* CaH3IO6 (R3): r2SCAN+rVV10 theoretical electronic band gap 3.50 eV
* GeAs (C2/m): HSE06 theoretical electronic band gap 1.79 eV; vs experiment: band gap = 0.8 eV (monoclinic layered, single crystal, 77 K, scanning tunnelling spectroscopy)
* K2Y3BO4N2 (R-3m): r²SCAN electronic part of the relative permittivity at the r²SCAN level 3.59
* ordered ZnSn0.5Si0.5As2 (I-4): the study of doping limits (r2SCAN, against HSE06's band edges) lowest Fermi level attainable by p-type doping, referenced to the VBM -0.21 eV, n-type doping limit (E_CBM − EF) 0.19 eV
* TlIn18Sb5S36 (Pm): HSEsol theoretical electronic band gap 1.14 eV
* SmPd2Pb(10-12) slab (P63/mmc), a different cut: r²SCAN surface energy 1.05 J m⁻²
* Re2Pd3 (R-3m): r²SCAN net spin moment 0.00 Bohr magnetons per atom
* thallium bismuth sulfide (P63/mmc): r²SCAN theoretical density 7.27 g/cm3, cohesive energy per atom 3.06 eV per atom
* AgZn2ScO4 (P-3m1): r²SCAN compression modulus 143 GPa
* Na3Sn2GeP3 (Cm): r2SCAN+rVV10 net spin moment 0.00 Bohr magnetons per atom
* aluminum monosulfide (P63/mmc): G0W0 from r2SCAN theoretical minimum direct band gap (G0W0+SOC) 3.75 eV, theoretical difference between the direct and fundamental band gaps (G0W0+SOC) 0.97 eV
* SbAsO3 (P21/c): r2SCAN+rVV10 theoretical density 4.83 g/cm3, formation energy ΔEcp relative to the most competing phases 42 meV atom⁻¹, cohesive energy per atom 4.23 eV per atom
* Ir6ZnAl5(201) slab (Cmmm): r²SCAN (remark: on (201), nearest to Al and Ir) Ea(H2O* dissociation, r2SCAN) 0.48 eV, final-state energy for H2O dissociation onto adjacent sites (r2SCAN) -1.47 eV, r2SCAN transition-state energy for H2O dissociation -0.05 eV
* Pd7Se4 (P-43m): r²SCAN formation enthalpy -0.12 eV per atom
* Sc3Zr6C8 (P3m1): r²SCAN formation enthalpy -0.87 eV per atom
* zinc oxide (I-43m): HSE06 formation enthalpy -1.42 eV per atom; vs experiment: ZnO (P63mc): formation enthalpy = -348 kJ/mol, or -1.8 eV/atom (298 K)